Q: What does HSE06 give for orthorhombic Ge2Si in Imm2?
A: The calculated E_g (direct) is 1.696 eV.

Task: estimate the HSE06@PBE result for an atomically thin sheet of Sn3Se4S2.
Answer: calculated E_g (direct) 2.064 eV

Q: What does PBE give for GaAl3O6 in Cm (+2% uniaxial strain along [100], other dimensions held)?
A: The calculated E_g (direct) is 3.693 eV.
Experiment gives GaAl3O6 (alloy, R-3c) a band gap of 7.88 eV (film, XPS energy-loss onset).

Q: What does PBEsol+D3 give for Al3SbAs2 in P3m1 (-1.5% biaxial strain in the (0001) plane)?
A: The calculated E_g (direct) is 0.800 eV.

Task: estimate the WC result for HfZrSi2O8 in I-4m2.
Answer: calculated E_g (direct) 5.042 eV

Q: What does GW (G0W0 from PBE) give for trigonal ZrSiC2 in P3m1?
A: The calculated E_g (direct) is 1.620 eV.

Task: estimate the HSE03 result for ScPb2NbO6 in Pmm2.
Answer: calculated E_g (direct) 3.281 eV
As measured, ScPb2NbO6 (alloy, Pm-3m) has a band gap of 3.2 eV (optical absorption edge).

Task: estimate the HSE06@PBE result for Zn2SSe in P3m1 (+1.5% biaxial strain in the (0001) plane, other dimensions held).
Answer: calculated E_g (direct) 2.685 eV